DFT results

| Crystal | Space group | Case | experiment | Functional | Remark | Result |
|---|---|---|---|---|---|---|
| monoclinic Rb₂PuO₂Cl₄ | C2/m, monoclinic | - | - | DFT-PBEsol | - | d_min(Pu–first shell) 1.750 Å; first-shell Pu bond distance (max.) 1.750 Å |
| cubic TiFe₃ | Pm3̄m, cubic | - | - | DFT-PBEsol | - | net magnetic moment μ 0.95 Bohr magnetons per atom |
| Mg2C | Fm-3m | -0.75% biaxial strain in the (001) plane | - | DD-r2SCANH | - | calculated minimum vertical band gap 2.680 eV |
| ZrS3 | P21/m | -2.25% uniaxial strain along [001] | unstrained ZrS3 (P21/m): hole mass 0.49 m_e (along a, nano-ARPES) | r2SCAN+rVV10 | - | reciprocal of the direction-averaged inverse hole effective mass 0.961 mₑ |
| orthorhombic Pd₅AuBi₄ | Immm, orthorhombic | cell parameters taken from Pd₅AuSn₄ | - | DFT-r2SCAN | - | mean distance to the closest neighbouring atom 2.726 Å; mean first-shell distance ⟨R⟩ for the Bi site 2.774 Å |
| tetragonal K₂MgBr₂Cl₂ | I4/mmm, tetragonal | - | - | r2SCAN+SOC | - | m_e* 0.38 mₑ |
| tetragonal InMn₂Rh₃ | P4/mmm, tetragonal | +0.8% [001] uniaxial strain | - | LAK | - | density of electronic states g(E) within roughly 0.2 eV on either side of the Fermi level 0.620 states/eV per atom; spin polarization ratio near the Fermi energy 39.24 %; largest on-site spin moment 3.999 Bohr magnetons; elastic strain energy 0.466 meV/atom; σ_uniaxial (tensile > 0) 1.287 GPa |
| hexagonal BaCaSi₄ | P6/mmm, hexagonal | - | - | DFT-HSE06 | doubtful: it includes the strain energy of another functional's geometry | ΔE_f -0.29 eV/atom |
| rhombohedral TaNbV₂C₃ | R3m, rhombohedral | - | - | r2SCAN+SOC | - | density of electronic states g(E) within roughly 0.2 eV on either side of the Fermi level 0.513 states/eV per atom |
| hexagonal ZnSe | P6₃mc, hexagonal | cell parameters taken from ZnS | unstrained ZnSe (zincblende, F-43m): electron mass 0.14 m_e | DFT-PBEsol | - | m_e* 0.12 mₑ |
| Mn3PtPd2 | P4/mmm | - | - | DFT (LDA) | not the ground state | density of electronic states g(E) within roughly 0.2 eV on either side of the Fermi level 0.609 states/eV per atom; spin polarization ratio near the Fermi energy -36.56 %; largest on-site spin moment 3.692 Bohr magnetons |
| C40 CrSi₂ | P6₂22, hexagonal | - | - | DFT-r2SCAN | - | min. optical phonon freq. at Γ (imag. as negative) 210.5 cm^-1 |
| HgAt2 | I-42d | - | - | DFT-PBEsol | without LO-TO splitting | maximum zone-center phonon frequency (no LO-TO splitting) 105 cm^-1 |
| orthorhombic NbMoWReSe₈ | Pmm2, orthorhombic | (010) in-plane biaxial strain of -0.75% | - | HSE06+D3(BJ) | - | calculated bandgap energy 0.00 eV |
| monoclinic MoVS₃Se | Pm, monoclinic | - | - | BEEF-vdW | - | density of electronic states g(E) within roughly 0.2 eV on either side of the Fermi level 0.528 states/eV per atom |
| orthorhombic MoO₃ | - | (100) in-plane biaxial strain of +1.6% | unstrained MoO3 (Pnma): band gap 2.9 eV (crystalline) | DSH | - | calculated bandgap energy 4.18 eV |
| VPtS2Te2 | P2/m | - | - | r2SCAN+D3(BJ) | - | D_calc 6.942 g/cm^3; mean distance to the closest neighbouring atom 2.492 Å; a 6.046 Å; unit-cell parameter b 3.415 Å; lattice constant c 6.586 Å; ∠(a, c) of the conventional cell 95.92 ° |
| cubic CoPt₃ | Pm3̄m, cubic | -0.75% [110] uniaxial strain | - | BEEF-vdW | doubtful | density of electronic states g(E) within roughly 0.2 eV on either side of the Fermi level 1.390 states/eV per atom; mean carrier speed at the Fermi energy 3.084 10⁵ m/s; spin polarization ratio near the Fermi energy -40.13 %; elastic strain energy 0.661 meV/atom |
| N-Nb2O5 | C2/m | +2% biaxial strain in the (001) plane, other dimensions held | unstrained Nb2O5 (orthorhombic, Pbam): band gap 3.5 eV | DFT-HSE06 | - | calculated minimum vertical band gap 3.526 eV; elastic strain energy 15.23 meV/atom; ⟨σ_∥⟩ (tension positive) 8.220 GPa |
| tetragonal Sc₅Rh₄Cu | P4/mmm, tetragonal | - | - | optPBE-vdW | - | cell volume per atom 17.0 Å³ per atom |
| GdLuO3 | P63/mmc | on the lattice of GdScO3 | - | PBEsol+SOC | - | calculated bandgap energy 2.69 eV |
| ScTaPd6 | Cmmm | - | - | PET-OMat-S (machine-learned potential) | - | cell volume per atom 15.7 Å³ per atom |
| monoclinic NiCo₂CuSn₄ | C2/m, monoclinic | cell parameters taken from NiAu₂CuSn₄ | - | DFT-r2SCAN | - | mean distance to the closest neighbouring atom 2.656 Å; mean bond length between the Co site and its 8 nearest neighbours 2.692 Å |
| tetragonal GeS₂ | P4₂/nmc, tetragonal | +3% [001] uniaxial strain | unstrained GeS2 (I-42d): volume 22.88 Å³/atom (diffraction) | r2SCAN+D3(BJ) | - | cell volume per atom 22.7 Å³ per atom |